Computed values

r²SCAN predicts that nickel monosilicide (space group P6$_{3}$/mmc, #194) has a volume of 15 Å³/atom. In experiments on NiSi (Pnma), the volume is 12.15 Å³/atom (diffraction).
DFT-LDA gives 1T-PtSe2 (space group P-3m1) a volume of 19 Å³/atom. As measured, it has a volume of 20.18 Å³/atom (diffraction).
r²SCAN predicts that C$_{4}$NbTa$_{2}$W (space group P$\bar{6}$m2, #187) (biaxially strained by -3% in the (0001) plane) has a volume of 11 Å³/atom.
GGA-PBEsol gives Co$_{3}$Fe$_{3}$Mn$_{2}$ (space group Pmm2, #25) (uniaxially strained by +2.4% along [100]) (remark: doubtful) a volume of 10 Å³/atom.
GGA-PBEsol predicts that Cl$_{3}$HRb$_{4}$ (space group I4/mmm, #139) has a volume of 33 Å³/atom.
GGA-PBEsol gives AgBr$_{3}$Cu$_{2}$ (space group I$\bar{4}$m2, #119) a volume of 24 Å³/atom.
SevenNet-l3i5 (machine-learned potential) gives ditantalum pentoxide (space group C2/m, #12) (biaxially strained by -0.5% in the (001) plane) a volume of 14 Å³/atom. Experiment gives unstrained Ta2O5 (Pmmm) a volume of 12.73 Å³/atom (diffraction).
GGA-PBEsol predicts that thiospinel CoNi$_{2}$S$_{4}$ has a volume of 14 Å³/atom.
SevenNet-l3i5 (machine-learned potential) predicts that TiNiGe2 (space group Pmn21) (-2.25% biaxial strain in the (001) plane) (remark: doubtful: it relaxed to a cell whose proportions differ from the given one's by over 8%) has a volume of 15 Å³/atom.
GGA-PBEsol predicts that Sn2Sb2Se5 (space group Cm) (+0.8% biaxial strain in the (001) plane) has a volume of 28 Å³/atom.
r²SCAN gives RuTiCN (space group P63mc) (at 4 GPa) a volume of 10 Å³/atom.
SevenNet-0 (machine-learned potential) gives Co$_{3}$RuSi$_{8}$ (space group R$\bar{3}$m, #166) (4 GPa) a volume of 13 Å³/atom.
PW91 predicts that zinc germanium dinitride (space group R3m, #160) (biaxially strained by -0.8% in the (0001) plane) has a volume of 12 Å³/atom. When unstrained ZnGeN2 (Pna21) is measured, the volume is 11.40 Å³/atom (diffraction).
vdW-DF-cx predicts that zinc-blende SiSn has a volume of 27 Å³/atom.
GGA-PBEsol predicts that SnSiO4 (space group P21) has a volume of 15 Å³/atom.
PET-OMat-S (machine-learned potential) predicts that O$_{8}$Sn$_{3}$V (space group P2, #3) has a volume of 12 Å³/atom.
GGA-PBE predicts that O$_{2}$SW (space group P4/mmm, #123) has a volume of 17 Å³/atom.
MACE-MPA-0 (machine-learned potential) gives Pd$_{2}$Pt (space group Cmcm, #63) (8 GPa) a volume of 15 Å³/atom.
r²SCAN predicts that GaInSeTe (space group P2/m, #10) (uniaxially strained by -1.6% along [001]) has a volume of 26 Å³/atom.
PET-MAD-S 1.6 (machine-learned potential) gives B$_{2}$NP (space group R3m, #160) (biaxially strained by -2% in the (0001) plane) a volume of 9 Å³/atom.
PET-OMat-S (machine-learned potential) gives InSn5 (space group F222) (+1% biaxial strain in the (001) plane) a volume of 28 Å³/atom.
GGA-PBEsol gives cinnabar mercury(II) telluride a volume of 30 Å³/atom. Experimentally, HgTe (F-43m) has a volume of 34.01 Å³/atom (diffraction).
PET-OMat-S (machine-learned potential) gives C$_{5}$Nb$_{3}$W$_{3}$ (space group Cm, #8) a volume of 12 Å³/atom.
GGA-PBEsol gives GeScSiV (space group Pmc2$_{1}$, #26) (biaxially strained by -0.8% in the (100) plane) a volume of 15 Å³/atom.
GGA-PBEsol predicts that SiGe (space group Imm2) has a volume of 22 Å³/atom.
MACE-MPA-0 (machine-learned potential) predicts that MoRe2O9 (space group P4/mmm) (+1% biaxial strain in the (100) plane) has a volume of 14 Å³/atom.
r²SCAN gives Ca3GeS (space group Imma) (-1.5% uniaxial strain along [010]) a volume of 28 Å³/atom.
GGA-PBEsol gives CdFeO2 (space group P4/mmm) (at 4.5 GPa) a volume of 11 Å³/atom.
SevenNet-0+D3(BJ) (machine-learned potential) predicts that Ga$_{6}$In$_{2}$S$_{3}$Se$_{5}$ (space group P3m1, #156) (uniaxially strained by -1.6% along [11$\bar{2}$0]) has a volume of 25 Å³/atom.
rigid-ion Morse (force field) gives Zn2SiO4 (space group I-42d) a volume of 11 Å³/atom. Measurements on Zn2SiO4 (R-3) find a volume of 12.52 Å³/atom (diffraction).
GGA-PBEsol predicts that Ba$_{2}$Te$_{4}$Zr (space group I4/mmm, #139) has a volume of 37 Å³/atom.
PET-OMat-S (machine-learned potential) predicts that hexagonal Mg$_{2}$Ni has a volume of 17 Å³/atom. Experimentally, Mg2Ni (P6222) has a volume of 17.25 Å³/atom (diffraction).